DFT results

GaInLa₂O₆ in No. 14; r2SCAN; theoretical E_gap: 4.0 eV
WMnCu₆Se₈ in No. 115, P(Se) center (next to 3 Cu and 1 Mn), 1 out of 16; PBEsol; total spin magnetic moment of the cell: 5 Bohr magnetons; largest atomic spin magnetic moment: 2.917 Bohr magnetons
Zn₅Ir₄ (110) surface in No. 139, 11.2 Å thick film; HSE06 (remark: doubtful: it includes the strain energy of another functional's geometry); surface formation energy: 2.4 J/m²
Al₅GaN₅P in No. 146, B(Al) center (site 1 of 3), 1 out of 10; HSE06; theoretical widest gap in the density of states around EF: 3.364 eV; theoretical occupied-unoccupied gap: 3.364 eV
In₃Ni in No. 136, Cd(In) center (6-fold site), 1 out of 24; optPBE-vdW; mean density of states in a window of roughly ±0.4 eV centred on EF: 0.475 states/eV per atom
Sn₂Ag₂Mg₂Sr in No. 166, Sr(Mg)⁰ center, cell size N_atoms = 28; HSE06; mean density of states in a window of roughly ±0.4 eV centred on EF: 0.214 states/eV per atom
ZnHg₃CdTe₅ (112̄0) surface in No. 160, 4.5 Å thick film; PBEsol; theoretical E_gap: 1.6 eV
Cu₃Al₂Mo in No. 5; EAM (force field) (remark: doubtful: it relaxed to a cell whose proportions differ from the given one's by over 8%); cell volume per atom: 15 Å^3/atom
Sn₃Y₅ in No. 193, As(Sn) center, 1 out of 12; PET-OMat-S (machine-learned potential); substitution energy E_sub: -0.7 eV
In3AsS3 in Cm, (010) surface, 10.1 Å film; r2SCAN; CBM depth below vacuum: 4.4 eV
In₄Mg₉ in No. 87, Ca(Mg) center (site 3 of 3), 1 out of 27; PBEsol; substitution energy E_sub: -0.3 eV
indium antimonide in No. 156, Te(Sb) center, 1 out of 18; SCAN+rVV10 (remark: doubtful); substitution energy E_sub: -0.1 eV
Nb4VMn5 in P4/mmm, (110) surface, 4.2 Å film; PBEsol (remark: doubtful); mean density of states in a window of roughly ±0.2 eV centred on EF: 1.241 states/eV per atom; spin polarization near the Fermi level: -30.22 %; largest atomic spin magnetic moment: 1.558 Bohr magnetons
WGe2 in I4/mmm, (101) surface, 15.3 Å film; LDA; mean density of states in a window of roughly ±0.2 eV centred on EF: 0.405 states/eV per atom
GaAgLa₆ in No. 12, Pt(Ag) center, 1 out of 4; r2SCAN; substitution energy E_sub: -1.6 eV
TcRb₂Cl₂I₄ in No. 12; r2SCAN; mean density of states in a window of roughly ±0.2 eV centred on EF: 1.369 states/eV per atom
Mn₃Ag₄Te₈ in No. 166, Cr(Mn) center, 1 out of 6; r2SCAN; a-axis lattice constant: 8.157 Å; unit-cell parameter c: 21.09 Å; avg. dopant–NN distance (6 neighbors): 2.753 Å; ΔV_atom/V_atom: -0.284 %
Sc₃Se (110) surface in No. 82, 7.8 Å thick film; MACE-MPA-0 (machine-learned potential) (remark: doubtful); surface formation energy: 1.0 J/m²
RuZr₆Te₂ in No. 157, Teᵢ⁰ center, cell size N_atoms = 27; r2SCAN; largest atomic shift in the host crystal: 2.628 Å
BiInTe in No. 62; r2SCAN; theoretical widest gap in the density of states around EF: 0.866 eV; theoretical occupied-unoccupied gap: 0.866 eV
CsK2At3 in P-3m1, (10-10) surface, 18.1 Å film; PBEsol; theoretical E_gap: 2.2 eV
Al₅GaLa₂ (010) surface in No. 38, 9.9 Å thick film; PBEsol; theoretical E_gap: 0.0 eV
Sn₂ZnCdAs₄ in No. 82; PET-MAD-S 1.6 (machine-learned potential); elastic constant C44: 37.11 GPa; νH: 0.291; vL (polycrystal): 4.069 km s⁻¹; transverse elastic wave velocity in the polycrystal: 2.208 km s⁻¹; θD^el: 245.1 K
CdZnMgS₂Se in No. 9; SCAN; onset energy of strong light absorption (abs. coeff. 10/μm): 3.833 eV; reflectivity R(λ = 589 nm): 17.89 %; n(589 nm): 2.466; optical extinction coefficient at a wavelength of 589 nm: 0.000; n(193 nm): 2.392; optical extinction coefficient at a wavelength of 193 nm: 1.508
NbTaGe (001) surface in No. 62, 12.7 Å thick film; BEEF-vdW; mean density of states in a window of roughly ±0.2 eV centred on EF: 0.589 states/eV per atom
Y2Sc3AlN6 in C2, neutral N vacancy (site 1 of 3), 48-atom cell, from the pure elements; PBEsol; formation energy: 3.0 eV
W₅V₄Nb (110) surface in No. 123, 4.4 Å thick film; r2SCAN; E_vac − EF: 4.7 eV
MgHfNi2Bi2 in Fdd2, neutral Hf vacancy, 24-atom cell, from the pure elements; r2SCAN; formation energy: 2.3 eV
In₂CdSiAs₄ in No. 121, Cd(In)⁰ center, 32-site supercell, all Δμ = 0 relative to the elemental phases; SG4 (remark: doubtful: it includes the strain energy of another functional's geometry); formation energy: 0.8 eV
hexagonal chromium disilicide, vanadium atom occupying a Si lattice site, 1 out of 18; r2SCAN; total spin magnetic moment of the cell: 1 Bohr magnetons; largest atomic spin magnetic moment: 0.759 Bohr magnetons
SnPdZr in No. 194; PBEsol; cell volume per atom: 19 Å^3/atom; vs lab value: SnPdZr (F-43m): volume 21.05 Å³/atom (diffraction)
SnCdPAs in No. 24; MACE-MPA-0 (machine-learned potential); bulk modulus B: 55 GPa